Computed values

crystal; symmetry; system; method; remark; result; observed
monoclinic Al₄GaInN₆; Cm, no. 8; -; HSE06@PBE; -; theoretical energy band gap 3.65 eV; -
monoclinic CMoNTa; Cm, no. 8; -; GGA-PBEsol; -; "ρ_calc 12.03 g/cc; mean NN distance 2.168 Å; cell length a 7.576 Å; length of lattice vector b 2.918 Å; cell parameter along the c axis 5.052 Å; conventional-cell β 131.5 degrees"; -
tetragonal C₂Co₆GeZn; P4/mmm, no. 123; +1.6% biaxial strain parallel to (001); DFT-LDA; doubtful; near-Fermi-level density of states (DOS, window half-width ≈ 0.2 eV) 0.584 states/eV per atom; -
trigonal Al₂Si₂Sr; P3̄m1, no. 164; +1% [0001] uniaxial strain; GGA-PBE; -; "near-Fermi-level density of states (DOS, window half-width ≈ 0.2 eV) 0.124 states/eV per atom; E(ε) − E(0) 0.587 meV/atom; σ (uniaxial, tension positive) 0.906 GPa"; -
tetragonal CsF₄Ga; I4̄m2, no. 119; -; DFT-LDA; -; V/N 17.8 Å3/atom; -
α-cristobalite O₂Si; P4₁2₁2, no. 92; +1.2% biaxial strain parallel to (001); GGA-PBEsol; -; "lowest ω_opt(Γ) (< 0 if imaginary) 40.92 1/cm; ε∞ (isotropic average) 2.218; long-wavelength index of refraction (isotropic average) 1.489; extraordinary minus ordinary refractive index -0.006"; "unstrained O2Si (P41212): electronic permittivity 2.2 (along c); unstrained O2Si (low cristobalite, P41212): refractive index 1.486 (at 589 nm, mean refractive index over directions); unstrained O2Si (α-cristobalite, P41212): size of the birefringence 0.003 (single crystal, average value for the natural mineral)"
double perovskite Ba₂NiO₆W; -; -; MACE-MPA-0 (machine-learned potential); -; bulk modulus B0 125 GPa; -
trigonal HfS₄Sn; P3m1, no. 156; +1.5% shear, axes [11̄00] and [112̄0]; DFT-LDA; -; theoretical direct gap Eg,dir 1.602 eV; -